Simulation summary

compound & symmetry & case & experiment & functional & remark & calculated smallest valence-to-conduction band gap at the same k-point [eV] \\
\hline
CO2 & C2/c & - & - & HSE06@PBE & - & 9.576 \\
ordered GaTe$_{0.5}$Se$_{0.25}$S$_{0.25}$ & P3m1 & - & - & PBE+D3 & - & 0.506 \\
HfLaNO$_{2}$ & Pmma & - & HfLaNO2 (Pnma): band gap = 3.35 eV & GGA-PBE & - & 1.313 \\
CSi$_{9}$ & Cm & -1.2% uniaxial strain along [001] & - & rSCAN & doubtful: the gap is so narrow that the bands may be crossed or inverted & 0.296 \\
Ce$_{2}$O$_{6}$PbSn & R3 & +2% biaxial strain in the (0001) plane & - & GGA-PBEsol & - & 1.309 \\
MgSiF6 & P4/mmm & - & - & r²SCAN & - & 2.978 \\
ordered Hf$_{0.25}$Ti$_{0.25}$Zr$_{0.5}$O$_{2}$ & P-42m & +3% uniaxial strain along [001] & - & GW (G0W0 from PBE) & - & 4.954 \\
tetragonal lanthanum oxychloride & - & +4.5% biaxial strain in the (100) plane & - & GW (G0W0 from PBEsol) & - & 7.405 \\
AlB$_{3}$N$_{4}$ & Pmm2 & - & - & PBE0@PBE & - & 5.413 \\
F$_{6}$SnTl$_{2}$ & P-3m1 & on the lattice of Cs2SnF6 & - & rSCAN & - & 4.956 \\
CO$_{4}$Si & P2$_{1}$ & -2.4% biaxial strain in the (001) plane & - & WC & - & 6.466 \\
AlGa$_{2}$O$_{6}$Sc & R3 & - & - & DFT-LDA & - & 4.069 \\